Calculated properties

1. Na$_3$CrSiCO$_7$ (P2$_1$/m): PBEsol V/N 11 Å³/atom
2. MoFe$_2$Pt$_3$ (P4/mmm): SevenNet-l3i5 (machine-learned potential) V/N 14 Å³/atom
3. ScAgHfSe4 (Imma): HSE06 V/N 25 Å³/atom
4. Sr$_2$CaIn$_4$O$_9$ (R32): PBEsol V/N 14 Å³/atom
5. NbPtCuNi3 (R3m): SevenNet-0 (machine-learned potential) V/N 13 Å³/atom
6. Bi$_2$Si$_2$O$_7$ (C2/m): HSE06 V/N 14 Å³/atom
7. ordered Hf$_{0.8}$Ti$_{0.2}$S$_{0.2}$Se$_{1.8}$ (Cm): rVV10 V/N 25 Å³/atom
8. ZrSe$_2$ (R$\bar{3}$m): rVV10 V/N 27 Å³/atom
9. CdIn$_2$Sn$_6$ (Immm): SevenNet-0 (machine-learned potential) V/N 28 Å³/atom
10. ordered MoOI$_{3.5}$Cl$_{0.5}$ (P1): r²SCAN+rVV10 V/N 30 Å³/atom
11. LuSF (R$\bar{3}$m): PBEsol V/N 18 Å³/atom [observed: volume 18.72 Å³/atom (diffraction)]
12. La$_5$Ag$_4$ (C2/m): PBEsol V/N 28 Å³/atom
13. MgY$_2$Sc (P4mm): r²SCAN V/N 29 Å³/atom
14. MnPt$_5$As (P4/mmm): LDA V/N 15 Å³/atom
15. TiTa$_2$Mo (Immm): PET-MAD-S 1.6 (machine-learned potential) V/N 17 Å³/atom
16. Ga7Al3 (C2/m): r²SCAN V/N 17 Å³/atom
17. Rb2PoBr6 (Fm-3m): PBEsol V/N 35 Å³/atom
18. D023 MgAg$_3$: PET-MAD-S 1.6 (machine-learned potential) V/N 18 Å³/atom [observed: MgAg3 (Pm-3m): volume 17.34 Å³/atom (diffraction)]
19. Cs$_2$KMoCl$_6$ (Fm$\bar{3}$m): MACE-MPA-0+D3(BJ) (machine-learned potential) V/N 32 Å³/atom
20. Nb$_2$SnPb$_3$ (Fdd2): PET-MAD-S 1.6 (machine-learned potential) V/N 24 Å³/atom
21. CoSbS (P21/c): r²SCAN V/N 17 Å³/atom [observed: CoSbS (Pmn21): volume 17.15 Å³/atom (diffraction)]
22. Zn$_2$SeO$_3$ (Pn$\bar{3}$m): PBEsol V/N 12 Å³/atom
23. Sc$_5$CoGa$_4$ (P4/mmm): r²SCAN V/N 18 Å³/atom
24. Cd3Zn3Te4Se2 (Cm): PBEsol V/N 29 Å³/atom
25. K2Ir2Te3Se (Cm): MACE-MPA-0 (machine-learned potential) V/N 27 Å³/atom
26. Hf$_3$Pt$_2$Ag$_3$ (P$\bar{6}$2m): r²SCAN V/N 19 Å³/atom
27. Rh$_4$Co$_5$ (I4/mmm): r²SCAN V/N 13 Å³/atom
28. Cr$_2$Pd$_2$C (R$\bar{3}$m): PBEsol V/N 11 Å³/atom
29. LaAl3O6 (C2/c): MACE-MPA-0 (machine-learned potential) V/N 13 Å³/atom
30. TaCo$_2$ (Fd$\bar{3}$m): PET-OMat-S (machine-learned potential) V/N 13 Å³/atom [observed: volume 12.59 Å³/atom (diffraction)]
31. BiSb3V4O16 (P2): HSE06 V/N 14 Å³/atom
32. V$_3$WRu$_2$ (Cmmm): r²SCAN V/N 14 Å³/atom